{"formula": "GaZnNiRh", "sg": "F4̄3m", "case": "(110) in-plane biaxial strain of +3.6%, no out-of-plane cell relaxation", "xc": "r²SCAN", "density of states within about 0.2 eV of the Fermi level [states/eV per atom]": 0.504, "mean Fermi velocity [10⁵ m/s]": 4.534, "energy relative to the unstrained cell [meV/atom]": 38.12, "mean in-plane stress, positive in tension [GPa]": 12.19}
{"formula": "manganese monoboride", "sg": "Cmcm", "case": "(001)-plane biaxial strain: +2%", "xc": "HISS", "computed band gap [eV]": 0.00, "lab value": "unstrained MnB (Pnma): band gap = 0 eV (a metal, no gap)"}
{"formula": "gallium ferrite", "sg": "P6₃/mmc", "case": "+−+− spin arrangement", "xc": "HSE06", "net magnetic moment [μB/atom]": 0.00, "lab value": "FeGaO3 (orthorhombic Pc2_1n, Pna21): saturation moment per atom = 0.09 μB (ceramic, 5 K, vibrating sample magnetometry)"}
{"formula": "ruthenium tetroxide", "sg": "C2/c", "case": "(100)-plane biaxial strain: -3%", "xc": "GW (G0W0@r2SCAN)", "computed smallest direct gap [eV]": 4.720}
{"formula": "In2S2Se", "sg": "R-3m", "case": "on the lattice of Sb2S2Se", "xc": "LDA", "remark": "doubtful: it relaxed to a cell whose proportions differ from the given one's by over 8%", "elastic constant C44 [GPa]": 11.63, "Poisson's ratio (Hill average)": 0.181}
{"formula": "GaPdGd", "sg": "P6̄2m", "xc": "PBEsol+SOC", "net magnetic moment [μB/atom]": 2.36}
{"formula": "Ga₃ZnNi₄La₂", "sg": "P4̄m2", "xc": "MACE-MPA-0 (machine-learned potential)", "remark": "without LO-TO splitting", "highest zone-center phonon frequency [cm-1]": 196}
{"formula": "GdCu2", "sg": "Imma", "case": "-1.5% biaxial strain in the (001) plane", "xc": "r²SCAN", "volume [Å³/atom]": 17.7}
{"formula": "Al₃CuP₂Te₂", "sg": "P4̄m2", "xc": "vdW-DF-cx", "bulk modulus [GPa]": 68}
{"formula": "BiAlMg₂O₆", "sg": "R3", "xc": "HSE06", "onset of strong absorption (10 per μm) [eV]": 3.445, "reflectance at 589 nm [%]": 14.20, "refractive index at 589 nm": 2.209, "extinction coefficient at 589 nm": 0.000, "refractive index at 193 nm": 1.716, "extinction coefficient at 193 nm": 0.289}
{"formula": "TiZrCa₂O₆", "sg": "P4/mmm", "xc": "PBEsol", "median energy of the optical transitions [eV]": 6.408}
{"formula": "CaYSe2", "sg": "R-3m", "case": "+4.5% biaxial strain in the (0001) plane", "xc": "LDA", "volume [Å³/atom]": 24.2}
{"formula": "HgPd₆Pt", "sg": "P4/mmm", "xc": "OFR2", "density of states within about 0.2 eV of the Fermi level [states/eV per atom]": 1.640}
{"formula": "V₂Se₃SH₂", "sg": "Cm", "xc": "HSE06+D3", "volume [Å³/atom]": 14.5}
{"formula": "L10 PtCo", "sg": "P4/mmm", "xc": "LDA", "remark": "doubtful", "magnetocrystalline anisotropy (positive for an easy axis) [meV/atom]": 1.035, "magnetocrystalline anisotropy per volume (positive for an easy axis) [MJ/m³]": 13.19, "lab value": "magnetic anisotropy constant = 4.9 MJ/m³"}
{"formula": "SnTi₂PbO₆", "sg": "Fm3̄m", "case": "external pressure of 2 GPa", "xc": "SevenNet-l3i5 (machine-learned potential)", "volume [Å³/atom]": 12.3}
{"formula": "CoCr₃", "sg": "Pm3̄n", "case": "uniaxially strained by +1.6% along [001]", "xc": "HSEsol", "computed band gap [eV]": 0.00}
{"formula": "Al₂GaP₃", "sg": "P3m1", "case": "uniaxially strained by -0.8% along [0001]", "xc": "r²SCAN", "mean transverse strain [%]": 0.158}
{"formula": "VNb₂ZrN₄", "sg": "P2/m", "case": "ferromagnetic (001) sheets with alternating magnetization", "xc": "r²SCAN", "net magnetic moment [μB/atom]": 0.00}
{"formula": "Al₉Ag₂Cu₄", "sg": "P1̄", "xc": "WC", "remark": "doubtful: it includes the strain energy of another functional's geometry", "energy relative to the C2 order [meV/atom]": 0.133}
{"formula": "ZnV₃", "sg": "Pm3̄m", "xc": "r²SCAN", "density of states within about 0.2 eV of the Fermi level [states/eV per atom]": 0.796, "mean Fermi velocity [10⁵ m/s]": 3.238, "spin polarisation near the Fermi level [%]": -9.95, "largest spin moment on one atom [μB]": 0.494}
{"formula": "Ba₄PBiS", "sg": "I4mm", "case": "external pressure of 1 GPa", "xc": "r²SCAN", "lattice constant a [Å]": 5.663, "lattice constant c [Å]": 17.60, "density [g/cm³]": 4.832, "mean distance to the nearest neighbour [Å]": 3.078, "mean distance from the Ba site to its 2 nearest neighbours [Å]": 3.057}
{"formula": "C₄H₂₀Cl₆Ir₂O₆", "sg": "P1̄", "case": "uniaxially strained by +1.5% along [100]", "xc": "r2SCAN+rVV10+SOC", "computed band gap [eV]": 2.36}
{"formula": "krypton", "sg": "Fm3̄m", "case": "external pressure of 2 GPa", "xc": "M08-SO", "computed band gap [eV]": 10.56, "lab value": "Kr (solid) at ambient pressure: band gap = 11.6 eV (between occupied and unoccupied single-particle bands)"}
{"formula": "SnCdO₂", "sg": "Pmn2₁", "case": "uniaxially strained by +0.75% along [010]", "xc": "HSE06@PBE", "computed smallest direct gap [eV]": 1.617}
{"formula": "potassium thioarsenate", "sg": "I4̄3m", "case": "at the lattice parameters of Rb₃AsS₄", "xc": "r²SCAN", "mean electron effective mass [m_e]": 0.99}
{"formula": "Ba2SnZr3O9", "sg": "P4/mmm", "xc": "MACE-MPA-0 (machine-learned potential)", "lowest optical phonon at the zone centre (negative if imaginary) [cm⁻¹]": -147.2}
{"formula": "Bi₂K₆SC₄O₁₆", "sg": "Fd3̄", "xc": "r²SCAN", "formation energy [eV/atom]": -1.61}
{"formula": "HfSn2S4Se2", "sg": "C2/m", "xc": "HSE06+D3", "computed band gap [eV]": 1.28}
{"formula": "ZrMo₂S₃Te₃", "sg": "P3m1", "xc": "SG4", "remark": "doubtful: it includes the strain energy of another functional's geometry", "formation energy [eV/atom]": -0.57}
{"formula": "GaMgCr₄", "sg": "P4/nmm", "case": "at the lattice parameters of Cr₄AlGa", "xc": "r2SCAN+rVV10", "remark": "doubtful", "net magnetic moment [μB/atom]": 0.03}
{"formula": "Hf4CrN5", "sg": "R-3m", "xc": "PET-OMat-S (machine-learned potential)", "remark": "without LO-TO splitting", "highest zone-center phonon frequency [cm-1]": 539}